Simulation summary

Crystal  Space group  System  Method  Remark  Result  experiment
rhombohedral LaFeO3  R-3c  -  DFT (r2SCAN)  -  E_f -2.72 eV atom⁻¹  LaFeO3 (Pnma): formation enthalpy = -1374 kJ/mol (298 K)
LaZrCo2  P4/mmm  -  DFT (r2SCAN)  -  E_f 0.04 eV atom⁻¹  -
CsCl-type MnPd  -  -2.4% equibiaxial strain in (001)  rev-vdW-DF2  not the ground state  net magnetic moment μ 2.22 Bohr magnetons per atom  -
LuScN2  P3m1  -  r2SCAN+SOC  -  cell volume per atom 12.3 Å^3/atom  -
BaHOBr  P3m1, #156  -  DFT (PBEsol)  -  Γ-point frequency of the computational cell's topmost phonon branch 3589 1/cm  -
MgScS2  R-3m  -  DFT (PBEsol)  -  E_f -1.68 eV atom⁻¹  -
Pt2NiGa  P4/mmm  +2.25% shear strain between [001] and [100]  LDA (VWN)  -  electronic density of states near the Fermi level (within about 0.2 eV) 0.951 states/eV per atom; ⟨vF⟩ 2.710 10⁵ m/s; highest spin moment of any atom 0.000 μB  -
Ru3LiSi2  P4/mmm  on the lattice of Ru3ZnSi2  DFT (r2SCAN)  -  out-of-plane (c-axis) ρλ product 17.47 10⁻¹⁶ Ω m²  -